Computed values

- CdHgSSe (Cm): hybrid DFT (HSE06) length of lattice vector a 27.97 Å, length of lattice vector b 4.268 Å, c lattice constant 7.383 Å
- Zn4Mg7Ca3 (C2/m): DFT (r2SCAN) length of lattice vector a 16.79 Å, length of lattice vector b 4.457 Å, c lattice constant 10.66 Å
- hexagonal WSi2, Br_Si center, substituted fraction x = 1/18: DFT (r2SCAN) length of lattice vector a 4.603 Å, c lattice constant 6.724 Å, average bond length at the dopant site (10 nearest neighbors) 2.729 Å, volume change per atom 2.904 %
- Cd3HgZn3Te7 (Cm), Mn substituting for Zn (site 2 of 3), 1 in 9: DFT (r2SCAN) length of lattice vector a 14.97 Å, length of lattice vector b 4.502 Å, c lattice constant 13.53 Å, average bond length at the dopant site (4 nearest neighbors) 2.736 Å, volume change per atom 0.502 %
- Al5WNbTi (P4/mmm), Ta_W center, substituted fraction x = 1/4: DFT (r2SCAN) length of lattice vector a 3.925 Å, c lattice constant 8.246 Å, average bond length at the dopant site (12 nearest neighbors) 2.842 Å, volume change per atom 0.557 %
- Zr2HfAl4C6 (R3m): DFT (r2SCAN) length of lattice vector a 3.330 Å, c lattice constant 49.09 Å
- Sn4MgSe5 (C2/m), Ge_Sn center (site 2 of 2), substituted fraction x = 1/12: DFT (r2SCAN) length of lattice vector a 7.228 Å, length of lattice vector b 4.176 Å, c lattice constant 17.42 Å, volume change per atom -0.200 %
- ZnCd5S4Te2 (P3m1), Se_Te center (site 2 of 2), substituted fraction x = 1/8: DFT (r2SCAN) length of lattice vector a 4.243 Å, c lattice constant 20.93 Å, average bond length at the dopant site (4 nearest neighbors) 2.637 Å, volume change per atom -0.887 %
- AlCl3 (R-3): r2SCAN+D3(BJ) length of lattice vector a 5.923 Å, c lattice constant 17.49 Å
- LaTeCl (P4/nmm): DFT (PBEsol) length of lattice vector a 4.477 Å, c lattice constant 8.203 Å, mass density 6.100 g cm⁻³, average distance from each atom to its closest neighbor 3.074 Å, La–neighbour distance averaged over the 9 closest atoms 3.163 Å [experiment: a = 4.517, c = 8.274 Å (X-ray diffraction)]
- Cu2ZnSiS4 (Pc), Ge substituting for Si, 1 in 4: DFT (r2SCAN) length of lattice vector a 6.126 Å, length of lattice vector b 6.389 Å, c lattice constant 9.601 Å, average bond length at the dopant site (4 nearest neighbors) 2.242 Å, volume change per atom 0.864 %
- In4P3Sb (Pmm2), Fe_In center (next to 2 P and 2 Sb), substituted fraction x = 1/16: DFT (r2SCAN) length of lattice vector a 4.174 Å, length of lattice vector b 8.554 Å, c lattice constant 6.112 Å, average bond length at the dopant site (4 nearest neighbors) 2.469 Å, volume change per atom -2.135 %
- Zn26FeSe27 (F-43m): DFT (r2SCAN) length of lattice vector a 17.00 Å
- ZnCd2Se3 (Imm2), Ga_Cd center, substituted fraction x = 1/10: DFT (r2SCAN) length of lattice vector a 4.201 Å, length of lattice vector b 12.68 Å, c lattice constant 5.995 Å, average bond length at the dopant site (4 nearest neighbors) 2.520 Å, volume change per atom -0.092 %
- Mo2WTa (Immm): DFT (r2SCAN) length of lattice vector a 3.188 Å, length of lattice vector b 4.524 Å, c lattice constant 8.992 Å, mass density 14.26 g cm⁻³, average distance from each atom to its closest neighbor 2.741 Å, shortest interatomic distance 2.733 Å
- Co9WTi2 (R3m): DFT (r2SCAN) length of lattice vector a 5.028 Å, c lattice constant 18.34 Å
- D019 InNi3, Pb_In center, substituted fraction x = 1/6: DFT (r2SCAN) length of lattice vector a 5.307 Å, c lattice constant 4.189 Å, average bond length at the dopant site (12 nearest neighbors) 2.675 Å, volume change per atom 0.870 %
- monoclinic NbAlO4, Hf_Nb center, substituted fraction x = 1/6: DFT (r2SCAN) length of lattice vector a 12.19 Å, length of lattice vector b 3.770 Å, c lattice constant 6.499 Å, average bond length at the dopant site (6 nearest neighbors) 2.059 Å, volume change per atom 1.022 %
- Ce2Pd2In (P4/mbm): DFT (PBEsol) length of lattice vector a 7.679 Å, c lattice constant 3.764 Å
- Sc6Sb5Se (C2/m): DFT (r2SCAN) length of lattice vector a 7.128 Å, length of lattice vector b 12.33 Å, c lattice constant 7.125 Å
- Zn5Ag7Ba (Cm): DFT (PBEsol) length of lattice vector a 10.72 Å, length of lattice vector b 9.384 Å, c lattice constant 5.170 Å
- Pt8Ca3Sr (Cm), La_Ca center (next to 1 Ca, 12 Pt and 3 Sr), substituted fraction x = 1/9: DFT (r2SCAN) length of lattice vector a 9.441 Å, length of lattice vector b 5.450 Å, c lattice constant 9.448 Å, average bond length at the dopant site (16 nearest neighbors) 3.263 Å, volume change per atom 0.582 %
- Ni2TiHfGe4 (P4mm): DFT (r2SCAN) length of lattice vector a 3.744 Å, c lattice constant 8.637 Å
- Mn2LaSiN (Cmcm): DFT (PBEsol) (remark: not the ground state) length of lattice vector a 3.801 Å, length of lattice vector b 10.64 Å, c lattice constant 6.950 Å